{"formula": "orthorhombic V₂CrMoPt₈", "sg": "No. 69", "xc": "GGA-PBEsol", "remark": "not the ground state", "net spin moment [μB/atom]": 0.1}
{"formula": "CaF2", "sg": "Fm-3m", "case": "+0.75% uniaxial strain along [110]", "xc": "PET-OMat-S (machine-learned potential)", "cell volume per atom [Å^3/atom]": 14, "experimental value": "unstrained CaF2 (Fm-3m): volume = 13.59 Å³/atom (298 K, diffraction)"}
{"formula": "rhombohedral NaRhS₂", "sg": "No. 166", "xc": "PET-MAD-S 1.6 (machine-learned potential)", "remark": "without LO-TO splitting", "maximum zone-center phonon frequency (no LO-TO splitting) [cm-1]": 352}
{"formula": "tetragonal V₂Mn", "sg": "No. 139", "xc": "HSE", "bulk modulus [GPa]": 250}